{"formula": "ordered InSe0.75S0.25", "sg": "Pm", "xc": "PBE+D3(BJ)", "bulk modulus [GPa]": 28}
{"formula": "MoTe2", "case": "freestanding sheet", "xc": "GLLB-SC", "calculated band gap E_g [eV]": 1.54}
{"formula": "SnSi2Ge3", "sg": "Cm", "xc": "MACE-MPA-0 (machine-learned potential)", "modulus of rigidity (Hill average) [GPa]": 29.48, "Young's modulus E in the Hill approximation [GPa]": 76.58, "Poisson's ratio (Voigt–Reuss–Hill average)": 0.299, "empirical-model Hv [GPa]": 4.451}
{"formula": "Ga6PAs5", "sg": "Cm", "case": "(010) surface, 18.2 Å film", "xc": "PBE+D3(BJ)", "EA [eV]": 4.09}
{"formula": "ThRh2Si2", "sg": "I4/mmm", "case": "Bi at the Si position (BiSi), on 1 of 10 sublattice sites", "xc": "r²SCAN+rVV10", "substitutional energy [eV]": 2.53}
{"formula": "beta-Ga2Se3", "sg": "Cc", "lab value": "band gap = 2.04 eV (β, 77 K, indirect, electroabsorption)", "xc": "PBE+D3(BJ)", "calculated band gap E_g [eV]": 1.00}
{"formula": "MoCr2Ge6", "sg": "C222", "xc": "r2SCAN meta-GGA", "V/N [A^3/atom]": 14.1}
{"formula": "Zn2GaAl2InO8", "sg": "C2/m", "xc": "DFT (PBE)", "V/N [A^3/atom]": 10.9}
{"formula": "Sc2Te3", "sg": "R-3m", "case": "freestanding sheet, layer number N = 1", "xc": "MACE-MPA-0+D3(BJ) (machine-learned potential)", "cleavage energy E_cl [J/m^2]": 0.39}
{"formula": "Co2PtAl", "sg": "I4/mmm", "case": "(100) facet, 7.3-Å-thick slab", "xc": "DFT (PBEsol)", "γ_surf [J/m^2]": 2.39}
{"formula": "monoclinic ZrO2", "sg": "P21/c", "lab value": "smallest direct gap = 5.3 eV (monoclinic, electron energy loss spectroscopy)", "xc": "HSE06@PBE", "calculated minimum direct energy gap [eV]": 5.618}
{"formula": "rutile HfO2", "case": "(001) facet, 8.0-Å-thick slab", "lab value": "bulk HfO2 (phase not stated): band gap = 5.9 eV", "xc": "HSE06@PBE", "calculated band gap E_g [eV]": 4.79}
{"formula": "InGaTe2", "sg": "P-6m2", "case": "Pb substituting for Ga, 1 in 8", "xc": "MACE-MPA-0+D3(BJ) (machine-learned potential)", "substitutional energy [eV]": 0.78}
{"formula": "ordered AlP0.75Sb0.25", "sg": "R3m", "case": "Fe at the Al position (FeAl) (site 4 of 4), on 1 of 16 sublattice sites", "xc": "optB88-vdW", "electronic density of states near the Fermi level (within about 0.4 eV) [states/eV per atom]": 0.163, "spin polarization near the Fermi level [%]": -35.86, "M_tot per cell [Bohr magnetons]": 4.102, "max. atomic spin moment m_s [Bohr magnetons]": 3.094}
{"formula": "Cs3Bi2Br9", "sg": "P-3m1", "xc": "DFT (PBEsol)", "ΔE_f [eV/atom]": -1.39}
{"formula": "1T-NiTe2", "case": "(11-20) facet, 9.6-Å-thick slab", "xc": "DFT (PBEsol)", "electronic density of states near the Fermi level (within about 0.2 eV) [states/eV per atom]": 0.575}
{"formula": "PtNiAlAs", "sg": "Pmn21", "xc": "PET-OMat-S (machine-learned potential)", "V/N [A^3/atom]": 15.2}
{"formula": "NaCo5O3F5", "sg": "Cm", "case": "neutral O monovacancy (VO) (site 3 of 3), simulation box of 28 atoms", "xc": "DFT (PBE)", "remark": "not the ground state", "M_tot per cell [Bohr magnetons]": 28, "max. atomic spin moment m_s [Bohr magnetons]": 2.471}
{"formula": "rock-salt LiI", "case": "(110) facet, 6.4-Å-thick slab", "xc": "DFT (PBE)", "avg. NN distance r_NN [Å]": 2.910, "vertical distance between the film's topmost and bottommost nuclei [Å]": 4.279, "minimum nearest-neighbour distance [Å]": 2.806}
{"formula": "ordered InP0.5Sb0.5", "sg": "P3m1", "case": "(11-20) facet, 8.7-Å-thick slab", "xc": "PW91", "calculated band gap E_g [eV]": 1.21}
{"formula": "LaBi3", "sg": "Pm-3m", "case": "(111) surface, 11.6 Å film", "xc": "DFT (PBE)", "electronic density of states near the Fermi level (within about 0.2 eV) [states/eV per atom]": 0.648}
{"formula": "ordered Mg0.5Zn0.5Cl2", "sg": "P-1", "xc": "PET-OMat-S+D3(BJ) (machine-learned potential)", "V/N [A^3/atom]": 21.7}
{"formula": "CdZrO3", "sg": "R32", "xc": "r2SCAN meta-GGA", "calculated band gap E_g [eV]": 2.88}
{"formula": "ordered Mg0.5Cd0.5S", "sg": "R-3m", "xc": "DFT (PBE)", "calculated maximum bandgap in the neighbourhood of the Fermi energy [eV]": 1.365, "calculated highest occupied to lowest unoccupied eigenvalue gap [eV]": 1.365}